* Au$_{3}$C$_{6}$LiNa$_{2}$ (space group R32): BLYP volume 21.4 Å³/atom
* Ba$_{4}$BiO$_{10}$Sb$_{3}$ (space group P1): SevenNet-0+D3(BJ) (machine-learned potential) volume 18.0 Å³/atom
* galena (PbS) (space group Fm$\bar{3}$m): PET-OMAD-S (machine-learned potential) volume 25.7 Å³/atom; vs experiment: volume = 26.15 Å³/atom (diffraction)
* Mg2Pb3S5 (space group R-3m), -1% uniaxial strain along [1-100]: PBEsol0 volume 22.1 Å³/atom
* Hf$_{2}$S$_{3}$Se (space group Pm), (100) biaxial strain, ε = -2.25%: HSE06+D3 volume 22.6 Å³/atom
* CdPd$_{6}$V$_{3}$Zn$_{2}$ (space group Cmmm): hybrid DFT (HSE06) volume 14.4 Å³/atom
* SrAg2Ga (space group R-3m): DFT (r2SCAN) volume 24.4 Å³/atom
* BiIn$_{2}$SbTe$_{4}$ (space group P2/m): HISS volume 32.8 Å³/atom
* Ca$_{2}$LiNTe (space group P4/mmm): PBEsol+D3 volume 19.5 Å³/atom
* ZrHfCN (space group I-4m2): HISS volume 12.1 Å³/atom
* MoW (space group P4$_{2}$/mmc): r2SCAN+SOC volume 16.0 Å³/atom
* Ge$_{2}$Sn (space group I4$_{1}$/amd): optPBE-vdW volume 28.3 Å³/atom
* AsS$_{2}$Sb$_{3}$Se$_{4}$ (space group Cm): r2SCAN+D3(BJ) volume 25.5 Å³/atom
* As$_{4}$Ga$_{3}$In$_{2}$N (space group R3m), (0001) biaxial strain, ε = +1%: hybrid DFT (HSE06) volume 22.7 Å³/atom
* O$_{4}$SiZr (space group P6$_{3}$mc): DFT (PBEsol) volume 23.3 Å³/atom; vs experiment: O4SiZr (I41/amd): volume = 10.86 Å³/atom (diffraction)
* WSiO4 (space group I41md): DFT (PBEsol) volume 9.4 Å³/atom